DFT results

SrCaAuAg in F$\bar{4}$3m was studied in HISS, where its B$_0$ equals 35 GPa. Within sX-LDA, GaCl$_2$Br in C2/m (at a pressure of 4.5 GPa) is found to have a calculated energy band gap of 4.61 eV. Within DFT-LDA, Ga$_2$C in P$\bar{3}$m1 is found to have an E$_f$ of 0.56 eV atom⁻¹. Within rSCAN, beta-diniobium nitride in P$\bar{3}$1m (remark: doubtful: it includes the strain energy of another functional's geometry) is found to have an E$_f$ of -1.10 eV atom⁻¹. In the lab, Nb2N (P-31m) shows a formation enthalpy of -255.6 kJ/mol (298.15 K, combustion bomb calorimetry).